First-principles data

AlIn5P4Sb2 [P3m1] (uniaxially strained by +1.5% along [1-100]) was studied in r2SCAN+D3(BJ)-ATM+SOC, where its V/N equals 27.6 Å3/atom. Cr4Pd [Fmmm] was studied in MACE-MPA-0 (machine-learned potential), where its V/N equals 12.7 Å3/atom. Within HSE12s, In2Al2N3As [Pm] is found to have a V/N of 15.1 Å3/atom. Br3HgITi2 [Cm] was studied in GGA-PBEsol, where its V/N equals 28.4 Å3/atom. AgAu2CaZn2 [P-3m1] was studied in DFT-LDA, where its V/N equals 17.8 Å3/atom. O12Ti6W [R-3] was studied in MS1, where its V/N equals 10.6 Å3/atom. Within r2SCAN+D3(BJ), BrHTeTi [R3m] is found to have a V/N of 18.7 Å3/atom. As measured, unstrained Fe3Si (Fm-3m) has a volume of 11.24 Å³/atom (diffraction). Within HSE, Fe3Si [Fm-3m] (-3.6% uniaxial strain along [110]) is found to have a V/N of 12.1 Å3/atom. Within DFT-LDA, Br2I2In2KNa [P2/m] is found to have a V/N of 34.1 Å3/atom. CuMoRh [Imm2] was studied in HSEsol, where its V/N equals 13.2 Å3/atom. Be2Li3NaS4 [Cm] was studied in r²SCAN, where its V/N equals 15.8 Å3/atom. Within r²SCAN, CuKMgS2 [P2/c] is found to have a V/N of 23.6 Å3/atom. CdGaAsS [R3m] (+2% biaxial strain in the (0001) plane) was studied in r²SCAN, where its V/N equals 24.6 Å3/atom. Al2CS [I-42d] was studied in r2SCAN+D3(BJ), where its V/N equals 15.1 Å3/atom. Experiment gives LiSr4B3N6 (Im-3m) a volume of 14.80 Å³/atom (diffraction). Within r2SCAN0, LiSr4B3N6 [Im-3m] is found to have a V/N of 14.7 Å3/atom. HgMg2Te4Zn [Pmm2] was studied in r²SCAN, where its V/N equals 32.8 Å3/atom.